First-principles data

RPBE gives a 2D sheet of In$_{2}$SbBr a valence band maximum below the vacuum level of 4.5 eV.
PBE predicts that HfTi2VO8 in Pmmm (remark: doubtful) has a DOS near E$_{F}$ (about ±0.4 eV) of 0.246 states/eV per atom and an electron spin polarization in an energy window around E$_{F}$ of 94.53 %.
PBE gives PtPd$_{2}$Ni$_{3}$Si$_{3}$ in Amm2 (shear strain of +2.25% between the [010] and [001] directions) a calculated E$_{g}$ of 0.0 eV.
PBEsol gives cubic strontium titanium trioxide in Pm$\bar{3}$m (-1.6% uniaxial deformation along [111]) (remark: without LO-TO splitting) an ω$_{max}$(Γ) of 548 1/cm. Measurements on unstrained SrTiO3 (cubic perovskite, Pm-3m) find a highest zone-centre phonon of 546 cm⁻¹ (earlier experimental reports).